First-principles data

| crystal | space group | case | experiment | method | remark | result |
|---|---|---|---|---|---|---|
| PdLi2Br6 | R-3 | - | - | BEEF-vdW | without LO-TO splitting | highest zone-center phonon frequency 329 cm⁻¹ |
| GaHg2NaS4 | I-42m | in the unit cell of AgHg2GaS4 | - | N12-SX | - | calculated band gap 1.99 eV |
| Sr2NCl | R-3m | - | volume 22.81 Å³/atom (diffraction) | PET-OMat-S (machine-learned potential) | - | volume 23.6 Å³ per atom |
| Sr2HfPtO6 | C2/m | at 10 GPa | - | DD-RSH-CAM | - | calculated band gap 4.67 eV |